First-principles data

When BiSi2NbO8 [I-4m2] is calculated with r2SCAN, the formation enthalpy is -2.5 eV per atom.
We ran PBEsol on a (10-10)-oriented film of ditantalum carbide (approx. thickness 8 Å, Nb instead of the outermost Ta) and found that its average nearest-neighbor distance is 2.136 Å, its thickness excluding van der Waals radii is 6.695 Å and its minimum distance d_min from a substitution site to any atom in the rest of the slab is 2.091 Å.
When magnesium germanium nitride [R-3m] is calculated with LDA, the calculated largest gap near E_F is 2.272 eV and the calculated HOMO-LUMO gap is 2.272 eV. Measurements on MgGeN2 (Pna21) find a band gap of 4.28 eV (film, optical transmittance).
We ran PBE+D3(BJ) on a freestanding sheet of niobium(IV) selenide [P6_3/mmc] (number of layers: 2) (remark: doubtful) and found that its cleaving energy is 0.7 J/m2.
We ran PBE on a freestanding sheet of ordered PtS0.25Se1.75 (remark: doubtful) and found that its ionization potential is 5.7 eV.
We ran PBEsol on a (110) film of Li2AgCd (about 9 Å thick) and found that its density of states N(E) averaged over approximately E_F ± 0.2 eV is 0.533 states/eV per atom.
We ran MACE-MPA-0+D3(BJ) (machine-learned potential) on selenium replacing chlorine (SeCl) (1-fold site) in zirconium(IV) chloride [P-1] (1/24 substitution) and found that its substitution energy E_sub is 2.6 eV.
We ran r2SCAN on a (010) slab of ordered NbAs0.5P0.5 [Imm2] (t_film = 11.9 Å) and found that its calculated electronic band gap is 0.0 eV.
We ran MS2 on a freestanding sheet of ordered CdI1.5Cl0.5 [R-3m] (layer count 1) (remark: doubtful) and found that its m_h* (harmonic average over directions) is 0.612 m₀.
When SnCSi6 [R3m] is calculated with GFN1-xTB (tight binding), the density of states N(E) averaged over approximately E_F ± 0.4 eV is 0.319 states/eV per atom.
We ran LDA on a freestanding sheet of TiHfS2Se2 [Pm] (number of layers: 2) (remark: doubtful) and found that its density of states N(E) averaged over approximately E_F ± 0.2 eV is 0.108 states/eV per atom.
We ran PBE on tin replacing aluminum (SnAl) in C11b AlCr2 [I4/mmm] (1/9 substitution) and found that its density of states N(E) averaged over approximately E_F ± 0.4 eV is 0.798 states/eV per atom.
When the (0001) surface of Sn [P63/mmc] (3.8 Å film, hydrogen-capped) is calculated with RPBE, the calculated electronic band gap is 0.6 eV. Experiment gives bulk Sn (α (gray tin), Fd-3m) a band gap of 0.0 eV (zero-gap).
We ran r2SCAN on a (110) slab of Sn2InAu [P4/mmm] (t_film = 4.8 Å) (remark: doubtful: it includes the strain energy of another functional's geometry) and found that its specific surface energy is 0.4 J/m2.
We ran LDA on CsCl-type MoTa and found that its average volume per atom is 16 Å^3/atom.
When a (001) slab of silver(I) selenide [P2_12_12_1] (t_film = 7.7 Å) is calculated with PBE, the specific surface energy is 0.2 J/m2.